compound, space group, system, expt., method, remark, result
Al2AsSb, P-4m2, -, -, PBE+D3(BJ), -, bulk elastic modulus 62 GPa
thulium manganese gallium germanide (Tm2Mn12GaGe11), P6mm, -, -, GGA-PBE, -, volume per atom 14.4 Å³/atom
zirconium tungsten nitride (ZrW3N4), C2/m, -, -, GGA-PBEsol, -, theoretical density 13.79 g/cm^3; average distance from each atom to its closest neighbor 2.111 Å; a 10.24 Å; lattice constant b 2.959 Å; length of lattice vector c 5.763 Å; β (conventional cell) 105.5 deg
strontium lead hafnium oxide (Sr2PbHf3O9), P4/mmm, "[100], [001] shear strain component = +3.6%", -, MACE-MPA-0 (machine-learned potential), -, energy difference ΔE with respect to the unstrained lattice 4.486 meV/atom; tangential stress 2.808 GPa
KSrCO3F, P-6m2, uniaxially strained by -0.75% along [0001], -, GGA-PBEsol, -, energy difference ΔE with respect to the unstrained lattice 0.406 meV/atom; uniaxial stress (tension positive) -0.801 GPa
Li2H2PCl, Pm, -, -, GGA-PBEsol, doubtful: it includes the strain energy of another functional's geometry, formation energy from the elements -0.66 eV/atom
MnFe2Ni9, Cmmm, at 3 GPa, -, r²SCAN, -, D(E) averaged from about 0.4 eV below to about 0.4 eV above E_F 0.531 states/eV per atom; near-E_F spin polarization -45.91 %; maximum spin magnetic moment on a single atom 3.584 Bohr magnetons
titanium carbide (TiC), P63/mmc, -, -, GGA-PBEsol, -, D(E) averaged from about 0.2 eV below to about 0.2 eV above E_F 0.126 states/eV per atom
Ba4Hf3ZrO10S2, P4mm, (001) plane strained biaxially by -1%, -, HSE06@PBE, -, calculated VBM–CBM gap 3.70 eV
Na2Si2O5, P4/mmm, +0.5% biaxial strain in the (100) plane, unstrained Na2Si2O5 (P21/c): volume = 13.09 Å³/atom (diffraction), r²SCAN, -, volume per atom 9.6 Å³/atom
AlB2N3, Cmc21, -, -, PET-MAD-S 1.6 (machine-learned potential), -, volume per atom 7.2 Å³/atom
rubidium potassium calcium fluoride (RbKCa2F6), Fm-3m, -, -, SevenNet-l3i5 (machine-learned potential), -, wavenumber of the lowest-lying optical phonon at the Brillouin zone centre (negative if imaginary) -76.10 cm⁻¹
Sc2Hf5ZrN2, Amm2, -2.25% biaxial strain in the (100) plane, -, GGA-PBEsol, -, volume per atom 17.5 Å³/atom
wurtzite BN, -, uniaxially strained by +2% along [0001], unstrained BN (F-43m): volume = 5.91 Å³/atom (diffraction), GGA-PBEsol, -, volume per atom 6.0 Å³/atom
LaBiAl2O6, P4/nbm, -, -, PBE+D3, doubtful: it includes the strain energy of another functional's geometry, formation energy from the elements -2.73 eV/atom
bismuth scandium aluminum oxide (BiScAl2O6), R3, -, -, GGA-PBE, doubtful: it includes the strain energy of another functional's geometry, formation energy from the elements -2.53 eV/atom